Computed values

Experimentally, TaKO3 (Pm-3m) has a volume of 12.69 Å³/atom (298 K, diffraction). With PBE, we obtain for perovskite TaKO3 a volume of 13.0 A^3/atom. With PET-OMAD-S (machine-learned potential), we obtain for CaCsH3 (Pm-3m) a volume of 18.7 A^3/atom. Experiment gives Ba (Im-3m) at ambient pressure a volume of 62.50 Å³/atom (5 K, diffraction). Calculations on Ba (Im-3m) (4.5 GPa) with PBEsol yield a volume of 41.8 A^3/atom. Calculations on GaB2N2P (P3m1) with PBEsol yield a volume of 9.7 A^3/atom. With PBEsol, we obtain for Cs2TeI6 (Fm-3m) (under biaxial strain of +2.4% in the (001) plane) a volume of 44.3 A^3/atom. With LDA, we obtain for NbZrC2 (P4/mmm) (superlattice, 1/1 stacking) a volume of 11.6 A^3/atom. Measurements on Pd (Fm-3m) find a volume of 14.75 Å³/atom (diffraction). Calculations on Pd with PBEsol yield a volume of 14.5 A^3/atom. In the lab, unstrained Be2MgN2 (P-3m1) shows a volume of 7.70 Å³/atom (diffraction). Calculations on Be2MgN2 (P-3m1) (-0.5% uniaxial strain parallel to [0001]) with PBEsol yield a volume of 7.6 A^3/atom. Measurements on unstrained SrGaSnH (P3m1) find a volume of 22.59 Å³/atom (diffraction). With r2SCAN, we obtain for SrGaSnH (P3m1) (+1.5% uniaxial strain along [0001]) a volume of 22.4 A^3/atom. Calculations on La4As3P (Pm-3m) with LDA yield a volume of 27.5 A^3/atom. With r2SCAN, we obtain for Mo3TaN4 (P-6m2) a volume of 10.2 A^3/atom. With PBEsol, we obtain for Ba2InVO6 (Fm-3m) a volume of 13.2 A^3/atom. With PBE, we obtain for B3 BeSe a volume of 17.4 A^3/atom. In experiments on LiCl (Fm-3m), the volume is 17.00 Å³/atom (diffraction). With LAK, we obtain for rock-salt LiCl (Fm-3m) a volume of 16.6 A^3/atom. With LAK, we obtain for SnAu2Y (Fm-3m) a volume of 22.7 A^3/atom. Calculations on rock-salt SrTe (Fm-3m) with PBEsol yield a volume of 36.0 A^3/atom.